When Au9V2Nb [P-3m1] is calculated with optB86b-vdW, the electronic DOS in a window of about ±0.4 eV centered on the Fermi energy is 1.262 states/eV per atom, the spin polarisation in the vicinity of the Fermi level is 24.70 % and the largest single-site spin moment (m_max) is 2.509 μB.
We ran r²SCAN on Zn3SiGe2P6 [C2] and found that its formation energy is -0.29 eV per atom.
We ran BEEF-vdW on SnAu2SrBa [C2] and found that its electronic DOS in a window of about ±0.4 eV centered on the Fermi energy is 0.404 states/eV per atom and its alloy formation enthalpy from the Immm parent compounds Ba2Au2Sn and Sr2Au2Sn is 8.249 meV/atom.
We ran HSE06 on Sr3BeN2O [P4/mmm] (on the lattice of Ca3BeN2O) and found that its calculated band gap is 1.93 eV.
When TiAg3Te4 [P-43m] is calculated with r²SCAN, the electronic DOS in a window of about ±0.2 eV centered on the Fermi energy is 0.885 states/eV per atom.
When BeBa3N2O [P4/mmm] is calculated with PBEsol, the bulk modulus K is 69 GPa.
We ran PBEsol on Zr3Ba4O10 [I4/mmm] and found that its conduction-band effective mass is 0.51 m0.
When B11 AuTi is calculated with HSE06 (remark: doubtful: it includes the strain energy of another functional's geometry), the formation energy is -0.44 eV per atom.
When MoBa3O6 [C2/m] (+2% biaxial strain parallel to (010)) is calculated with r²SCAN+D3(BJ) (remark: without LO-TO splitting), the highest Γ-point phonon frequency is 753 cm⁻¹.
We ran PBEsol on Cs2SnBrCl3I2 [Fmm2] (+1% biaxial strain in the (100) plane) (remark: doubtful) and found that its mean electronic dielectric constant ε∞ is 3.772 and its long-wavelength index of refraction (isotropic average) is 1.942.
When HfMgGeO5 [Cmc21] is calculated with MACE-MPA-0 (machine-learned potential), the V/N is 12.3 Å³ per atom.
When LiScSTe [R-3m] is calculated with PBEsol, the wavenumber of the lowest-lying optical phonon at the Brillouin zone centre (negative if imaginary) is 63.09 cm⁻¹, the mean electronic dielectric constant ε∞ is 8.701 and the long-wavelength index of refraction (isotropic average) is 2.950.
When AlSn2Mn3 [Cmmm] is calculated with r²SCAN (remark: not the ground state; doubtful: two programs disagree under PBEsol), the spin polarisation in the vicinity of the Fermi level is -37.74 %.
When RhAu2Fe [I-4m2] (pressure: 4 GPa) is calculated with rev-vdW-DF2, the V/N is 15.0 Å³ per atom.
When InAlN2 [P-4m2] (uniaxially strained by +3% along [100]) is calculated with r²SCAN, the static dielectric constant κ is 10.3.
When Sr4SbPBr2 [I-4m2] (pressure: 4 GPa) is calculated with optB88-vdW, the V/N is 30.8 Å³ per atom.
When In3B2NP4 [R3m] is calculated with HSE06, the V/N is 17.6 Å³ per atom.
When SnMnCa [P4/nmm] is calculated with PBEsol, the magnetic moment is 0.00 μ_B/atom.
We ran rVV10 on Ga3InSb4Se4 [Cm] and found that its bulk modulus K is 24 GPa.
We ran r²SCAN+rVV10 on In2Ga2Se3Te [Cm] and found that its V/N is 28.4 Å³ per atom.
When MgSrBa2 [F-43m] is calculated with r²SCAN, the V/N is 46.9 Å³ per atom.
When Bi2O2Se [I4/mmm] is calculated with LDA, the V/N is 17.7 Å³ per atom. In experiments on Bi2O2Se (I4/mmm), the volume is 18.49 Å³/atom (diffraction).
When Ga7P2AsSb4 [R3m] is calculated with mBEEF (remark: doubtful: it includes the strain energy of another functional's geometry), the formation energy is -0.23 eV per atom.
When Sn3CoY2 [Cm] is calculated with r²SCAN+rVV10, the electronic DOS in a window of about ±0.2 eV centered on the Fermi energy is 0.548 states/eV per atom.